First-principles data

compound & space group & system & experimental value & functional & calculated VBM–CBM gap [eV] \\
\hline
C$_4$H$_9$NS$_3$ & P2$_1$2$_1$2$_1$ & - & - & DFT (LDA) & 1.70 \\
SnSc$_2$CdO$_6$ & R3 & -0.5% [0001] uniaxial strain & - & DFT-HSE06 & 4.27 \\
SnY$_2$C & P6$_3$/mmc & -3.6% [11-20] uniaxial strain & - & DFT-HSE06 & 0.00 \\
ordered Mg$_{0.5}$Cd$_{0.25}$Zn$_{0.25}$Te & I-42m & -1% biaxial strain parallel to (001) & - & DFT-r2SCAN & 2.13 \\
MoTe$_2$ & P6$_3$mc & same cell size and shape as ZrTe$_2$ & unstrained MoTe2 (2H hexagonal, P63/mmc): band gap 0.83 eV & DFT-HSE06 & 0.00 \\
Al$_4$In$_2$P$_5$Sb & P3m1 & - & - & N12-SX & 1.05 \\
Nb & - & +1.6% biaxial strain parallel to (110) & unstrained Nb (Im-3m): band gap 0 eV (a metal, no gap) & HISS+SOC & 0.00 \\
PtV$_3$ & Pm-3m & - & PtV3 (A15, Pm-3n): band gap 0 eV (a metal, no gap) & LAK & 0.00 \\
TlBa$_2$SbO$_6$ & Fm-3m & - & - & DFT-HSE06 & 1.16 \\
Hg5Se4Te & R3m & - & - & DFT-HSE06 & 0.00 \\
AgNi$_2$S$_4$ & P2/m & - & - & PBEsol+DMFT & 0.00 \\
ordered Ga$_{0.8}$Al$_{0.2}$As$_{0.6}$Sb$_{0.4}$ & Imm2 & +0.75% biaxial strain parallel to (100) & - & DFT-HSE06 & 0.88 \\
Li$_2$SiS$_3$ & Cmc2$_1$ & - & - & DD-r²SCANH & 5.02 \\
VZrN$_2$ & P3m1 & - & - & DFT-PBEsol & 0.00 \\
SnCs$_4$O$_4$ & C2/m & - & - & DFT-r2SCAN & 1.83 \\
ZnNa$_4$P$_2$ & R-3m & - & - & r²SCAN+rVV10 & 1.33 \\